Q: What does DD-RSH-CAM with spin-orbit coupling give for Pb3Bi(PO4)3 (space group Cc, monoclinic) (at the r²SCAN equilibrium geometry)?
A: The computed band gap is 5.55 eV.

Q: What does HSE06+D3 give for calcite-type MnCO3 (remark: D3 may have made this false)?
A: The computed band gap is 5.38 eV.

Q: What does HSE06+D3 give for trirutile MgTa2O6?
A: The computed band gap is 4.52 eV.
In experiments on it, the band gap is 4.28 eV (absorption edge in optical transmission).

Q: What does G0W0@r2SCAN, plus r2SCAN's shift by spin-orbit coupling give for vacancy-ordered double perovskite Cs2SnBr6 (space group Fm-3m) (on the r2SCAN+rVV10 structure)?
A: The computed band gap is 3.49 eV.

Q: What does r2SCANh give for Nd2Zr2O7 (space group Fd-3m, cubic) (remark: 4f levels left out)?
A: The computed band gap is 4.98 eV.

Q: What does LAK give for Nd2Te3 (space group Pnma, orthorhombic) (structure relaxed with r2SCAN+rVV10) (remark: 4f levels left out)?
A: The computed band gap is 0.24 eV.
As measured, Nd2Te3 (phase not stated) has a band gap of 0.8 eV.

Q: What does revPBE give for InSb?
A: The computed band gap is 0.00 eV.
As measured, it has a band gap of 0.17 eV (zincblende, 300 K).

Q: What does DD-r2SCANH with spin-orbit coupling give for carlinite (Tl2S) (structure relaxed with r2SCAN+rVV10)?
A: The computed band gap is 1.35 eV.
Experiment gives it a band gap of 1.12 eV (anti-CdI2-type superstructure, optical absorption).